According to PBEsol+D3(BJ), B32 LiGa (constrained to the LiAl lattice) has a minimum optical phonon frequency ω_min at the Γ point (imaginary modes negative) of 169.6 cm⁻¹.
According to PBE+D3(BJ), Cl4 Hf1 (P2/c) has a volume per atom of 27.3 Å3/atom. In the lab, it shows a volume of 27.35 Å³/atom (diffraction).